Simulation summary

We ran PBEsol on In2GaAlO6 (space group P-6m2) (+1% biaxial strain in the (0001) plane) and found that its lattice constant a is 3.326 Å, its lattice constant c is 11.87 Å, its density is 6.164 g/cm³, its mean distance to the nearest neighbour is 1.967 Å, its shortest distance from In to its first shell of neighbours is 2.190 Å and its longest distance from In to its first shell of neighbours is 2.191 Å.
When magnesium oxide (MgO) (space group Fm-3m, #225) (+2.4% (001) biaxial strain, out-of-plane dimension fixed) is calculated with SCAN, the energy relative to the unstrained cell is 11.66 meV/atom and the mean in-plane stress, positive in tension is 8.289 GPa.
We ran PBEsol on Pd2 Si2 Y1 (space group I4/mmm, #139) and found that its formation energy is -1.02 eV per atom.
We ran PBEsol on N7 Nb3 Zr4 (space group C2/m, #12) and found that its volume is 11.3 Å³ per atom.
We ran MACE-MPA-0 (machine-learned potential) on Cu3 Ni1 (space group I4/mmm, #139) and found that its volume is 11.7 Å³ per atom.
When Al1 Bi1 O3 (space group R3m, #160) (+1.5% (0001) biaxial strain, out-of-plane dimension fixed) is calculated with PBEsol, the hole mass (harmonic mean over directions) is 1.367 m_e, the energy relative to the unstrained cell is 5.319 meV/atom and the mean in-plane stress, positive in tension is 5.419 GPa.
We ran PET-MAD-S 1.6 (machine-learned potential) on rutile tin dioxide and found that its elastic constant C44 is 98.69 GPa and its Poisson's ratio (Hill average) is 0.290. As measured, it has a C44 of 103 GPa (single crystal, ultrasonic pulse superposition) and a Poisson's ratio of 0.294 (rutile, 298 K, Hill average from single-crystal constants, ultrasonic pulse).
We ran vdW-DF-C09 on tetragonal Bi2Pd and found that its density of states within about 0.2 eV of the Fermi level is 0.423 states/eV per atom and its mean Fermi velocity is 8.744 10⁵ m/s.
We ran PBE on a sheet of Ge1 Se8 Si1 Sn2 (in-plane strain: +4.8%, biaxial) (remark: doubtful: the gap is so narrow that the bands may be inverted) and found that its electron effective mass is 0.43 electron masses.
When a sheet of Mo1 S3 Se1 W1 (+0.8% in-plane uniaxial strain perpendicular to the shortest lattice vector) is calculated with PET-OMAD-S (machine-learned potential), the energy relative to the unstrained cell is 0.685 meV/atom and the uniaxial stress, positive in tension is 0.940 N/m.
We ran PBEsol on Al3 Ga2 N6 Y1 (space group P3m1, #156) (remark: without LO-TO splitting) and found that its highest zone-center phonon is 740 cm⁻¹.
We ran PBEsol on Ge2N2O (space group Cmc21) (remark: without LO-TO splitting) and found that its highest zone-center phonon is 882 cm⁻¹.
When Sr2HfNbO6 (space group P4/mmm) (+2.25% uniaxial strain along [001]) is calculated with PBE, the volume is 14.0 Å³ per atom.
We ran PBE on C1 Nb6 P5 (space group P2/m, #10) (remark: doubtful: it includes the strain energy of another functional's geometry) and found that its formation energy is -0.64 eV per atom.
We ran PET-OMat-S+D3(BJ) (machine-learned potential) on C1 O2 Ti2 (space group I-4m2, #119) (biaxially strained by +2.4% in the (110) plane) and found that its volume is 12.4 Å³ per atom.
When Cr2VAs2I2 (space group C2/m) (+2.4% uniaxial strain along [001], other dimensions held) is calculated with MACE-MPA-0 (machine-learned potential), the energy relative to the unstrained cell is 1.611 meV/atom and the uniaxial stress, positive in tension is 0.808 GPa.
When Cu10 Gd1 P4 (space group C2/m, #12) is calculated with PBE+U, the formation energy is -0.26 eV per atom.
When Fe2 Ni1 Pt1 (space group Pmmm, #47) (biaxially strained by +1.5% in the (010) plane) is calculated with EAM (force field), the energy relative to the unstrained cell is 0.835 meV/atom and the mean in-plane stress, positive in tension is 0.513 GPa.
We ran PBEsol on Ir1 Ni1 (space group R-3m, #166) (in the unit cell of NiCu) and found that its magnetic moment is 0.00 μB per atom.
We ran PBEsol on a sheet of Bi4 Ge1 Sn1 Te8 (uniaxially strained in-plane by +2%, normal to a shortest lattice vector, remaining dimensions unchanged) and found that its energy relative to the unstrained cell is 2.125 meV/atom and its uniaxial stress, positive in tension is 1.560 N/m.
We ran rev-vdW-DF2 on hafnium nitride (HfN) (space group Fm-3m, #225) (in the unit cell of NbN) and found that its density of states within about 0.2 eV of the Fermi level is 0.284 states/eV per atom and its mean Fermi velocity is 11.48 10⁵ m/s.
We ran PBE on Ca1 Hf1 P4 Pd4 (space group C2/m, #12) and found that its formation energy is -0.72 eV per atom.
When Ba2 Co1 Mo1 O6 (space group Fm-3m, #225) (pressure: 10 GPa) is calculated with vdW-DF2, the magnetic moment is 0.30 μB per atom.
When ScAlO3 (space group R3m) is calculated with PBEsol, the calculated smallest direct gap is 4.435 eV.